{"formula": "Cs₂LiSbI₆", "sg": "No. 225", "case": "+1.5% biaxial strain in the (001) plane", "xc": "DFT (PBEsol)", "hole mass (harmonic mean over directions) [m_e]": 0.810, "energy relative to the unstrained cell [meV/atom]": 1.666, "mean in-plane stress, positive in tension [GPa]": 0.415}
{"formula": "HfTi2C3", "sg": "C2/m", "xc": "SevenNet-l3i5 (machine-learned potential)", "bulk modulus [GPa]": 237}
{"formula": "SnSiC₂", "sg": "No. 156", "case": "+3% uniaxial strain along [1-100], other dimensions held", "xc": "DFT (PBEsol)", "hole mass (harmonic mean over directions) [m_e]": 0.450, "energy relative to the unstrained cell [meV/atom]": 11.62, "uniaxial stress, positive in tension [GPa]": 9.339}
{"formula": "PdNiSi₂", "sg": "No. 31", "case": "-1.5% uniaxial strain along [010]", "xc": "DFT (PBE)", "remark": "doubtful", "energy relative to the unstrained cell [meV/atom]": 1.862}
{"formula": "K2S3", "sg": "Cmc21", "xc": "DFT (PBE)", "remark": "without LO-TO splitting", "top optical phonon [cm-1]": 447}
{"formula": "CaAl₂", "sg": "No. 191", "case": "started as P-3m1", "xc": "vdW-DF-cx", "volume [Å³/atom]": 22.2, "experimental value": "CaAl2 (Fd-3m): volume 21.49 Å³/atom (diffraction)"}
{"formula": "In2Ga3As5", "sg": "R3m", "case": "on the lattice of In2Ga3Sb5", "xc": "DFT (r2SCAN)", "mean distance to the nearest neighbour [Å]": 2.684, "mean distance from the As site to its 4 nearest neighbours [Å]": 2.733}
{"formula": "HfTiO₄ (hafnium titanate)", "sg": "No. 12", "xc": "DFT (PBEsol)", "lattice constant a [Å]": 10.75, "lattice constant b [Å]": 3.878, "lattice constant c [Å]": 7.740, "density [g/cm³]": 6.408, "mean distance to the nearest neighbour [Å]": 1.960, "β of the conventional cell [°]": 111.2, "experimental value": "HfTiO4 (Pbcn): density 7.21 g/cm³"}
{"formula": "Mg₂TiSiO₆", "sg": "No. 146", "case": "+1% uniaxial strain along [0001]", "xc": "PBE0", "calculated smallest direct gap [eV]": 5.945}
{"formula": "SnBiSbTe₄", "case": "2D sheet", "xc": "DFT-LDA", "mean electron mass [m_e]": 0.10}
{"formula": "ScAuGe", "sg": "P63mc", "case": "+1% biaxial strain in the (11-20) plane", "xc": "DFT (PBEsol)", "energy relative to the unstrained cell [meV/atom]": 1.726, "mean in-plane stress, positive in tension [GPa]": 1.532}
{"formula": "HgZn3Se2Te2", "sg": "Pmm2", "case": "+0.5% uniaxial strain along [100]", "xc": "DFT (PBEsol)", "lattice constant a [Å]": 4.232, "lattice constant b [Å]": 4.231, "lattice constant c [Å]": 11.93, "density [g/cm³]": 6.294, "mean distance to the nearest neighbour [Å]": 2.540, "shortest distance from Zn to its first shell of neighbours [Å]": 2.482}
{"formula": "Y₂Se₃ (yttrium sesquiselenide)", "case": "2D sheet, on the lattice of Bi2Se3", "xc": "MS2", "calculated band gap [eV]": 2.42}
{"formula": "Fe2Co3Ni3", "sg": "P-4m2", "case": "-1% biaxial strain in the (001) plane", "xc": "DFT (PBE)", "strain normal to the (001) plane [%]": 1.189}
{"formula": "In₃GaO₆", "sg": "No. 146", "xc": "PBE0", "calculated band gap [eV]": 3.40}
{"formula": "Ga4S3Se3", "sg": "P2/m", "xc": "PBEsol+D3(BJ)", "remark": "doubtful: it includes the strain energy of another functional's geometry", "energy of formation [eV/atom]": -0.55}
{"formula": "scheelite-type silver pertechnetate", "xc": "SevenNet-0 (machine-learned potential)", "energy of formation [eV/atom]": -1.10}
{"formula": "Al4PSb3", "sg": "Pmm2", "case": "+2% biaxial strain in the (001) plane, other dimensions held", "xc": "PET-OMat-S (machine-learned potential)", "lowest optical phonon at the zone centre (negative if imaginary) [cm⁻¹]": 62.74}
{"formula": "Zn3SSeTe", "sg": "P3m1", "xc": "DFT (PBE)", "remark": "without LO-TO splitting", "top optical phonon [cm-1]": 293}
{"formula": "w-aluminum nitride", "case": "-0.75% biaxial strain in the (0001) plane", "xc": "DFT (r2SCAN)", "remark": "without LO-TO splitting", "top optical phonon [cm-1]": 746, "experimental value": "AlN (F-43m): highest zone-centre phonon 646 cm⁻¹ (film, infrared spectroscopic ellipsometry)"}
{"formula": "KBaVO₃", "sg": "No. 64", "xc": "PBE+U", "lattice constant a [Å]": 5.943, "lattice constant b [Å]": 11.72, "lattice constant c [Å]": 13.05}
{"formula": "GaAlSeS", "sg": "No. 156", "xc": "r2SCAN+D3(BJ)", "hole mass (harmonic mean over directions) [m_e]": 0.487}
{"formula": "Ag₂NiSn", "sg": "No. 59", "xc": "DFT (PBE)", "density of states within about 0.2 eV of the Fermi level [states/eV per atom]": 0.424}
{"formula": "ZrTi3Ge4Si4", "sg": "C2", "case": "+0.5% uniaxial strain along [001]", "xc": "PET-MAD-S 1.6 (machine-learned potential)", "energy relative to the unstrained cell [meV/atom]": 0.284, "uniaxial stress, positive in tension [GPa]": 1.204}
{"formula": "CuPt-ordered Ga2PAs", "sg": "R3m", "xc": "GFN1-xTB (tight binding)", "lowest optical phonon at the zone centre (negative if imaginary) [cm⁻¹]": 58.79}
{"formula": "rocksalt barium telluride", "xc": "r2SCAN+D3(BJ)", "volume [Å³/atom]": 43.5, "experimental value": "volume 42.62 Å³/atom (diffraction)"}
{"formula": "Hf3Ge2", "sg": "P63/mmc", "xc": "r2SCAN+SOC", "remark": "doubtful: it includes the strain energy of another functional's geometry", "energy of formation [eV/atom]": -0.15}
{"formula": "NiPt₂P₂O₁₀", "sg": "No. 14", "xc": "PBE+U", "volume [Å³/atom]": 11.8}
{"formula": "In₂GaAlN₄", "sg": "No. 156", "case": "-1.2% uniaxial strain along [0001]", "xc": "PET-MAD-S 1.6+D3(BJ) (machine-learned potential)", "energy relative to the unstrained cell [meV/atom]": 1.561, "uniaxial stress, positive in tension [GPa]": -3.237}
{"formula": "BaMg₂Al₂", "sg": "No. 8", "xc": "DFT (PBE)", "energy of formation [eV/atom]": -0.09}
{"formula": "Ba₂LaRuS₆", "sg": "No. 148", "case": "at 1.5 GPa", "xc": "DFT (PBE)", "calculated band gap [eV]": 0.00}
{"formula": "La₃YO₆", "sg": "No. 6", "xc": "HSE06@PBE", "calculated band gap [eV]": 5.58}